{"formula": "PbSiO3", "sg": "R-3", "xc": "r2SCAN+rVV10", "elastic shear modulus [GPa]": 38, "elastic modulus (E) [GPa]": 92, "measured": "PbSiO3 (amorphous): Young's modulus 44.08 GPa"}
{"formula": "CuF7KRu", "sg": "No. 15", "xc": "r2SCAN", "calculated bandgap energy [eV]": 0.60}
{"formula": "KTl2", "sg": "P6/mmm", "xc": "r2SCAN", "volume [Å3/atom]": 34.1}
{"formula": "CdCuKS2", "sg": "No. 119", "xc": "r2SCAN", "volume [Å3/atom]": 22.3}
{"formula": "Bi3NaZn4", "sg": "No. 166", "xc": "r2SCAN", "D_calc [g/cm³]": 7.15, "formation energy with respect to competing phases [meV/atom]": 106, "E_coh [eV atom⁻¹]": 1.74, "DOS at EF [per eV per atom]": 0.14}
{"formula": "CdF5Fe", "sg": "No. 71", "xc": "r2SCAN+U", "ΔHf [eV atom⁻¹]": -2.54}
{"formula": "SnBr2", "sg": "Pnma", "xc": "DD-RSH-CAM with spin-orbit coupling", "calculated DD-RSH-CAM minimum direct gap minus fundamental gap [eV]": 0.00}
{"formula": "NbS4", "sg": "P-1", "case": "no spin", "xc": "HSEsol", "volume [Å3/atom]": 25.0}
{"formula": "Cs2MgAg2P2", "sg": "C2/m", "xc": "HSE06", "net magnetic moment μ [μB per atom]": 0.00}
{"formula": "double perovskite IrNaO6Pr2", "xc": "r2SCAN", "volume [Å3/atom]": 13.2, "measured": "volume 13.03 Å³/atom (diffraction)"}
{"formula": "Co2NiPt", "sg": "No. 131", "case": "transition: Curie", "xc": "PBE force theorem", "force-theorem Weiss temperature [K]": 1286, "magnon bandwidth from the magnetic force theorem [meV]": 451, "spin-wave stiffness constant (magnetic force theorem) [meV Å²]": 723}
{"formula": "KAuF6", "sg": "R-3", "xc": "HSE06", "calculated min. direct gap [eV]": 4.46}
{"formula": "Mn2NiP6", "sg": "No. 58", "xc": "PBE", "B0 [GPa]": 162}
{"formula": "Os3Re", "sg": "No. 194", "xc": "PBE", "net magnetic moment μ [μB per atom]": 0.00}
{"formula": "chromium(II) chloride", "sg": "No. 58", "xc": "r2SCAN+U+rVV10", "calculated min. direct gap [eV]": 1.85}
{"formula": "AlCsTe2", "sg": "No. 15", "xc": "r2SCAN+rVV10", "ΔHf [eV atom⁻¹]": -1.00}